Calculated properties

Calculations on monoclinic NiLi3H6 in No. 12 with MS1 (remark: doubtful: it includes the strain energy of another functional's geometry) yield a ΔEf of -0.26 eV per atom. With PBEsol, we obtain for tetragonal ZnMgS2 in No. 115 (biaxially strained by +0.75% in the (001) plane) an average volume per atom of 20.9 Å³/atom. With r2SCAN, we obtain for chalcopyrite CuBSe2 in I-42d (-4.5% biaxial strain in the (001) plane) an average volume per atom of 16.1 Å³/atom. Calculations on VAsO5 in P4/nmm with SevenNet-0+D3(BJ) (machine-learned potential) yield an average volume per atom of 12.9 Å³/atom. Experimentally, VAsO5 (P21/c) has a volume of 11.92 Å³/atom (298 K, diffraction). Calculations on hexagonal BiZn2Cs2P in No. 187 with TPSS yield a ΔEf of -0.24 eV per atom. With MACE-MPA-0 (machine-learned potential), we obtain for Mg2AgAuS4 in Cmmm (remark: without LO-TO splitting) a maximum zone-center phonon frequency (no LO-TO splitting) of 361 cm^-1. Calculations on rhombohedral LuLiS2 in No. 166 with HSE06 yield a calculated electronic band gap of 2.97 eV. With HISS, we obtain for orthorhombic IrCuMo4WTa in No. 25 (biaxially strained by +1% in the (010) plane) (remark: doubtful: the average over energy may be far from the value at the Fermi level itself, and can even change the other way) a DOS near EF (about ±0.2 eV) of 0.609 states/eV per atom. Calculations on ScAl4N5 in Immm with HSE06 yield a calculated electronic band gap of 3.05 eV. In the lab, Al0.8Sc0.2N (alloy, P63mc) shows a band gap of 5.0 eV (film, absorption edge from spectroscopic ellipsometry). With MACE-MPA-0 (machine-learned potential), we obtain for monoclinic Ni3Fe7 in No. 12 an average volume per atom of 11.6 Å³/atom. Calculations on rhombohedral SnCdK2Cl6 in No. 146 with HLE16 yield an orientationally averaged effective hole mass (harmonic average) of 1.442 m_0. With r2SCAN, we obtain for orthorhombic Hf4C3S in No. 65 an elastic-constant Debye temperature TD of 501.9 K.